Calculated properties

PET-OMat-S (machine-learned potential) predicts that MgAu2Ga (Fm-3m) has a bulk modulus K of 81 GPa.
HSE06 hybrid DFT predicts that MgP2O6 (magnesium metaphosphate) (P-31m, trigonal) (lattice fixed to that of MgAs2O6) has an average nearest-neighbor distance ⟨dNN⟩ of 1.813 Å and an average distance from the P site to its 6 nearest neighbors of 1.758 Å.
DFT (PBEsol) gives Y4PdO7 (C2/m, monoclinic) a volume per atom of 13.0 A^3/atom.
MACE-MPA-0+D3(BJ) (machine-learned potential) predicts that C5H5ClIN (P2_1/m, monoclinic) (-2.25% axial strain in the [001] direction) (remark: doubtful: it relaxed to a cell whose proportions differ from the given one's by over 8%) has a volume per atom of 14.6 A^3/atom. Experiment gives unstrained C5H5ClIN (P21/m) a volume of 14.63 Å³/atom (295 K, diffraction).
GLLB-SC predicts that Ta2MoO8 (Cmm2) (at 10 GPa) (remark: doubtful) has a me* of 0.71 mₑ.
DFT (PBEsol) predicts that Nb16CuPt (Cmmm, orthorhombic) ((010)-plane biaxial strain: +0.8%) has a volume per atom of 17.2 A^3/atom.
DFT-LDA gives PdPt2NiGe2 (P3m1, trigonal) (P = 1.5 GPa) a volume per atom of 14.4 A^3/atom.
r2SCAN meta-GGA gives Zr3SnN (Cmcm, orthorhombic) (remark: without LO-TO splitting) a maximum zone-center phonon frequency (no LO-TO splitting) of 502 cm-1.
r2SCAN+D3(BJ) gives C7H11NO5 (P-1) (+2% uniaxial strain along [010]) a strain energy of 0.130 meV atom⁻¹ and a uniaxial stress (tension positive) of 0.252 GPa.
DFT (PBEsol) predicts that Mo2CoNi2Si4 (P3m1, trigonal) has a C33 of 292.9 GPa, a C44 of 108.2 GPa, a Voigt-Reuss-Hill Poisson ratio ν_VRH of 0.345, a vL (polycrystal) of 6.590 km s⁻¹, a polycrystalline shear wave velocity of 3.203 km s⁻¹ and a ΘD (elastic) of 447.4 K.
rev-vdW-DF2 predicts that WCl6 (tungsten hexachloride) (R-3, rhombohedral) (+6.75% shear deformation between [1-100] and [11-20]) (remark: doubtful) has a me* of 1.18 mₑ.
MN15 gives C28H18N2O2 (P21/c) (at 6 GPa) a computed Eg^dir of 2.041 eV. Experimentally, C28H18N2O2 (P21/c) has an optical gap of 1.7 eV (film, UV-vis absorption edge).